Computed values

Task: estimate the strained cells' stresses (r²SCAN) result for AgZnAuSiTe4 [#82] (temperature: 600, bands: hse06, carriers: holes, doping: 19).
Answer: longitudinal elastic stiffness given to AMSET 77 GPa

Task: estimate the r2SCAN meta-GGA result for B2CN [Pmma].
Answer: magnetic moment per atom 0.00 Bohr magnetons per atom

Task: estimate the r2SCAN meta-GGA result for SrRh2Bi2 [#11].
Answer: bulk modulus 86 GPa

Q: What does r2SCAN meta-GGA give for a (010)-oriented surface of MgGa6Al5Nb3O24 [#8]?
A: The γ_surf is 1.69 J/m^2.

Q: What does Boltzmann equation in PET-MAD, on a structure that the potential relaxed and DFT didn't give for SnS [#36] (temperature: 300)?
A: The relative coherence contribution to the lattice thermal conductivity at room temperature (BTE, machine-learned potential) is 2.40 %, the relative contribution of four-phonon processes to the scattering of heat-carrying modes at room temperature, from the Boltzmann transport equation with a machine-learned potential is 9.0 %, the κ-weighted median phonon MFP (MLIP, BTE, 300 K) is 15.0 nm, the phonon thermal conductivity along a at room temperature from the BTE with MLIP force constants is 5.17 W/(m K), the lattice thermal conductivity κb at room temperature from BTE calculations with an ML potential is 1.06 W/(m K) and the c-axis lattice thermal conductivity at room temperature from the Boltzmann transport equation with a machine-learned potential is 2.62 W/(m K).
Experiment gives SnS (Pnma) a thermal conductivity of 2.42 W/(m K) (single crystal, 300 K, light flash and DSC) and a thermal conductivity of 1.23 W/(m K) (polycrystal, 295 K, less the electrons' part, laser flash).

Q: What does the Boltzmann equation for a metal (on r²SCAN's electron-phonon coupling, with PBEsol's spin-orbit correction) give for MgHfTiZnAl4 [Pmm2] (spin-orbit: if heavy)?
A: The phonon contribution to the electrical resistivity at room temperature at the r2SCAN level, with any spin-orbit coupling (SOC) correction included is 10.12 uOhm cm, the lowest principal resistivity ρ_min at room temperature (phonon scattering only) is 8.08 uOhm cm, the ρ_max/ρ_min over crystal directions is 2.00, the r2SCAN electron mean free path at room temperature, including any spin-orbit correction is 17.7 nm, the electron Drude lifetime τD at room temperature from r2SCAN, with spin–orbit correction if any is 23.1 fs and the ρ(300 K) for 8 nm × 8 nm wire (r2SCAN, SOC-corrected where applicable) is 22.1 uOhm cm.

Q: What does r2SCAN meta-GGA give for BaNbO3 [#194]?
A: The lowest principal value of ρe-ph at room temperature from r2SCAN with any correction for spin-orbit interaction is 42.54 uOhm cm.

Q: What does HSE06 hybrid DFT give for DyHfN2I [#156] (remark: 4f levels left out)?
A: The calculated band gap is 2.03 eV.

Task: estimate the r2SCAN meta-GGA result for TlIn [#109].
Answer: ⟨ε2^inter⟩ (λ = 800–2500 nm) 56.6, volume-normalized absorption cross-section of a small spherical particle in water, averaged over λ = 700–1350 nm 2.0 μm² per μm³ and volume-normalized absorption cross-section of a small spherical particle in water, averaged over λ = 400–700 nm 7.3 μm² per μm³

Task: estimate the r2SCAN meta-GGA result for the (010) surface of Ta2W3Si10 [C2/m].
Answer: work function Φ 4.13 eV

Q: What does G0W0 with spin-orbit coupling give for RbPbNb3MoO12 [#160]?
A: The calculated band gap is 3.68 eV.

Task: estimate the r²SCAN with the coupling to phonons result for Ti3P2Se [#194].
Answer: electronic heat capacity coefficient γel (r2SCAN functional) 9.74 mJ/(mol K²)

Task: estimate the r2SCAN meta-GGA result for a (100)-oriented surface of Zr2GeN4 [#227].
Answer: work function Φ 4.74 eV

Task: estimate the r2SCAN meta-GGA result for YbW4C4 [I4/m].
Answer: G-modulus 77 GPa and elastic modulus 208 GPa

Q: What does r2SCAN meta-GGA give for MgCoB4 [#65] (spin-orbit: if heavy)?
A: The r2SCAN logarithmically averaged phonon energy ħω_log, with the spin-orbit coupling correction if any is 54.0 meV and the r2SCAN λ⟨ω²⟩ with spin-orbit correction where applied is 846 meV².

Q: What does r²SCAN+rVV10 give for PtSnS4 [P-3m1] (temperature: 300)?
A: The lattice contribution to the thermal conductivity at room temperature, maximized over direction (Boltzmann equation, r2SCAN functional) is 49.31 W/(m K), the directionally averaged lattice thermal conductivity κl at room temperature for a monoisotopic composition (Peierls–Boltzmann equation, r2SCAN) is 34.09 W/(m K), the proportion of heat-carrying phonon scattering due to four-phonon interactions in an r2SCAN BTE calculation at room temperature is 4.0 %, the r2SCAN BTE mean free path Λ50 at 50% thermal conductivity accumulation at room temperature is 127.3 nm, the κL along a at room temperature (BTE, r2SCAN) is 49.31 W/(m K) and the κ_lat,b (300 K, BTE, r2SCAN) is 49.31 W/(m K).

Q: What does r²SCAN+U give for CoGeNb2O8 [#12]?
A: The G-modulus is 97 GPa and the elastic modulus is 250 GPa.

Task: estimate the strained cells' stresses (r²SCAN+rVV10) result for In4Se5 [#5] (temperature: 600, carriers: electrons, doping: 19).
Answer: longitudinal elastic stiffness given to AMSET 50 GPa

Q: What does phonons alone in r²SCAN, at 300 K give for ScMgIr2 [#225]?
A: The electron mean free path λ at room temperature (r2SCAN) is 25.5 nm.

Task: estimate the r2SCAN meta-GGA result for a (011)-oriented surface of WO3 [#19].
Answer: γ_surf 0.46 J/m^2

Task: estimate the Boltzmann equation in PET-OMat, on a structure that the potential relaxed and DFT didn't result for NaMoO2 [R-3m] (temperature: 300).
Answer: mean LTC at room temperature (phonon Boltzmann equation, machine-learned force field) 14.37 W/(m K), largest eigenvalue of the κl tensor at room temperature (MLIP + BTE) 19.22 W/(m K), MLIP-BTE phonon thermal conductivity at room temperature, minimised over all directions 4.68 W/(m K), max/min LTC anisotropy at room temperature (MLIP-BTE) 4.11, orientation-averaged phonon thermal conductivity at room temperature excluding phonon-isotope scattering (BTE with MLIP force constants) 15.03 W/(m K) and avg. phonon linewidth/frequency (300 K, BTE, ML potential) 1.67 %

Q: What does DD-r²SCANH with spin-orbit coupling give for TiSnO4 [Cmm2]?
A: The energy by which the lowest direct gap exceeds the band gap with the DD-r2SCANH functional is 0.00 eV.

Task: estimate the Boltzmann equation in r²SCAN result for ordered Sr0.5Ca0.5CoN [#115] (temperature: 300) (remark: without scattering by spins).
Answer: r2SCAN BTE lattice thermal conductivity at room temperature, averaged over x, y and z 18.03 W/(m K), smallest principal value of the lattice thermal conductivity tensor at room temperature calculated with the r²SCAN functional 5.77 W/(m K) and lattice thermal conductivity anisotropy κ_max/κ_min at room temperature (r2SCAN) 4.2

Q: What does perturbation theory (r²SCAN) give for Sn3O4 [#135] (temperature: 900, bands: hse06, carriers: holes, doping: 19)?
A: The high-frequency dielectric constant used as input to AMSET is 5.1.